compound & space group & case & method & remark & highest zone-center phonon frequency [cm⁻¹] & observed \\
\hline
Pb3SSe2 & P-3m1 & -0.75% biaxial strain in the (0001) plane & DFT-PBEsol & without LO-TO splitting & 203 & - \\
C4H10O & P1 & - & rVV10 & without LO-TO splitting & 3296 & - \\
Cd2Mg3Se6Zn & P-4m2 & - & PET-MAD-S 1.6 (machine-learned potential) & without LO-TO splitting & 332 & - \\
AgOScSe & P4/nmm & - & DFT-r2SCAN & without LO-TO splitting & 525 & - \\
HfSe4Sn & P-3m1 & +2% biaxial strain in the (0001) plane & PET-OMAD-S+D3(BJ) (machine-learned potential) & without LO-TO splitting & 251 & - \\
rutile O2Ti & P42/mnm & - & DFT-PBEsol & without LO-TO splitting & 794 & highest zone-centre phonon 826 cm⁻¹ (rutile, Raman) \\
Al6FeGa2 & P-62m & - & DFT-PBEsol & without LO-TO splitting & 324 & - \\
CeCu4In2Y & P4/mmm & - & MACE-MPA-0 (machine-learned potential) & without LO-TO splitting & 163 & - \\